DFT results

| compound | space group | functional | atomic volume [Å³/atom] | measured |
|---|---|---|---|---|
| Al1 Cs1 Te2 | No. 140 | HSE | 38.2 | - |
| Ag4 Au3 | No. 12 | GGA-PBEsol | 17.2 | - |
| Al1 Bi2 In2 P1 | No. 119 | SevenNet-l3i5 (machine-learned potential) | 33.4 | - |
| K2NiF4-type Sr2VO4 | - | r²SCAN | 13.1 | volume 13.22 Å³/atom (diffraction) |
| Nb11 W1 | No. 71 | GGA-PBEsol | 17.3 | - |
| Ag1 Pd5 Zn4 | No. 123 | r2SCAN+rVV10 | 14.1 | - |
| Fe1 Ni2 Pt2 Si2 | No. 12 | r²SCAN | 12.7 | - |
| Ca1 O4 Y2 | No. 63 | GGA-PBEsol | 13.9 | - |
| post-perovskite calcium iridate | - | MACE-MPA-0 (machine-learned potential) | 11.6 | volume 11.31 Å³/atom (205 K, diffraction) |
| Ba2SrAu3O6 | C2/m | TM | 21.9 | - |
| CsKTl2Se4 | I422 | GGA-PBEsol | 31.1 | - |
| C16 Ca5 Mg3 | No. 69 | PET-OMAD-S (machine-learned potential) | 15.3 | - |
| Ga2 In3 Rh8 Ti2 Zn1 | No. 139 | PET-MAD-S 1.6 (machine-learned potential) | 14.9 | - |
| Au1 In3 La3 Pt2 | No. 189 | GGA-PBEsol | 23.6 | - |
| Cu1 Ni1 Ti6 | No. 123 | r2SCAN+rVV10 | 15.3 | - |
| Au9 Hf2 Mn1 | No. 123 | PET-OMat-S (machine-learned potential) | 18.3 | - |